{"formula": "O4SnTi", "sg": "No. 119", "case": "+4.5% biaxial strain in the (001) plane", "xc": "mBEEF", "atomic volume [Å3/atom]": 13.2}
{"formula": "La2MgNZn", "sg": "No. 123", "xc": "rMS-RPBEl", "atomic volume [Å3/atom]": 22.9}
{"formula": "magnesium fluorosilicate (MgSiF6)", "sg": "No. 225", "xc": "DFT-LDA", "atomic volume [Å3/atom]": 11.8}
{"formula": "SrMgAu2Sn", "sg": "I-4m2", "xc": "OFR2", "atomic volume [Å3/atom]": 23.6}
{"formula": "lithium azide (LiN3)", "sg": "No. 140", "xc": "PET-MAD-S 1.6 (machine-learned potential)", "atomic volume [Å3/atom]": 10.6}
{"formula": "S6Sn2Te", "sg": "No. 162", "xc": "r2SCAN+D3(BJ)", "atomic volume [Å3/atom]": 23.7}
{"formula": "2H-cuprous aluminate", "sg": "No. 194", "xc": "DFT-LDA", "atomic volume [Å3/atom]": 9.6, "experiment": "volume 9.99 Å³/atom (diffraction)"}
{"formula": "ordered Ta0.4Nb0.6N", "sg": "No. 187", "xc": "PET-OMat-S (machine-learned potential)", "atomic volume [Å3/atom]": 11.0}
{"formula": "CsNaTe", "sg": "P-6m2", "xc": "SCAN", "atomic volume [Å3/atom]": 42.9}
{"formula": "hcp rhodium metal", "case": "at 12 GPa", "xc": "DFT (PBEsol)", "atomic volume [Å3/atom]": 13.1, "experiment": "Rh (Fm-3m) at ambient pressure: volume 13.75 Å³/atom (diffraction)"}
{"formula": "PdV5", "sg": "No. 65", "xc": "DFT-LDA", "atomic volume [Å3/atom]": 12.8}
{"formula": "CrFe2NSc", "sg": "No. 123", "xc": "rev-vdW-DF2", "atomic volume [Å3/atom]": 11.3}
{"formula": "ordered Sr0.5Ca1.5MgSe3", "sg": "No. 5", "xc": "DFT (PBEsol)", "atomic volume [Å3/atom]": 24.4}
{"formula": "InSbSe3", "sg": "No. 11", "xc": "PET-OMAD-S (machine-learned potential)", "atomic volume [Å3/atom]": 26.4}
{"formula": "cadmium diphosphide (CdP2)", "sg": "No. 98", "xc": "AM05", "atomic volume [Å3/atom]": 21.6, "experiment": "CdP2 (Pna21): volume 23.07 Å³/atom (diffraction)"}
{"formula": "BaBi2O4", "sg": "No. 166", "xc": "r2SCAN+D3(BJ)", "atomic volume [Å3/atom]": 20.3}
{"formula": "NbPt2", "sg": "No. 71", "case": "-0.8% biaxial strain in the (001) plane", "xc": "r2SCAN+SOC", "atomic volume [Å3/atom]": 15.6, "experiment": "unstrained NbPt2 (Immm): volume 15.60 Å³/atom (diffraction)"}
{"formula": "AgCl4In", "sg": "No. 82", "xc": "HSE06 hybrid DFT", "remark": "doubtful: it relaxed to a cell whose proportions differ from the given one's by over 8%", "atomic volume [Å3/atom]": 35.8}
{"formula": "HfSe10V4", "sg": "No. 164", "xc": "rVV10", "atomic volume [Å3/atom]": 21.9}
{"formula": "MgNi4Sc", "sg": "No. 216", "xc": "DFT (PBEsol)", "atomic volume [Å3/atom]": 12.9}
{"formula": "AlBa2O5Sc", "sg": "No. 74", "xc": "MACE-MPA-0 (machine-learned potential)", "atomic volume [Å3/atom]": 15.4}
{"formula": "FeGeRhRu", "sg": "No. 216", "xc": "HSE06 hybrid DFT", "atomic volume [Å3/atom]": 13.4}
{"formula": "C2HgN2", "sg": "No. 122", "case": "at 2 GPa", "xc": "r2SCAN+rVV10", "atomic volume [Å3/atom]": 17.6, "experiment": "C2HgN2 (I-42d) at ambient pressure: volume 20.90 Å³/atom (diffraction)"}
{"formula": "Mn3Ni", "sg": "No. 221", "xc": "DFT (PBEsol)", "remark": "doubtful", "atomic volume [Å3/atom]": 10.3}
{"formula": "L12-ordered CrPt3", "xc": "r2SCAN meta-GGA", "atomic volume [Å3/atom]": 14.8, "experiment": "volume 14.52 Å³/atom (diffraction)"}
{"formula": "Br8PbSnSr2", "sg": "No. 12", "xc": "rVV10", "atomic volume [Å3/atom]": 35.6}
{"formula": "Cd2Cs2SnTe4", "sg": "No. 12", "xc": "DFT (PBEsol)", "atomic volume [Å3/atom]": 36.8}
{"formula": "Br2CdO2PbSr", "sg": "No. 8", "xc": "r2SCAN meta-GGA", "atomic volume [Å3/atom]": 23.2}
{"formula": "Ge4SF6", "sg": "R3", "case": "at 6 GPa", "xc": "r2SCAN+D3(BJ)", "atomic volume [Å3/atom]": 14.5}
{"formula": "wurtzite gallium arsenide", "xc": "GFN1-xTB (tight binding)", "atomic volume [Å3/atom]": 24.1, "experiment": "GaAs (F-43m): volume 22.59 Å³/atom (diffraction)"}
{"formula": "CsRbBi2S4", "sg": "C2", "xc": "AM05", "atomic volume [Å3/atom]": 35.5}
{"formula": "ordered Rb0.5K0.5TlAg2Te2", "sg": "No. 12", "xc": "r2SCAN meta-GGA", "atomic volume [Å3/atom]": 31.7}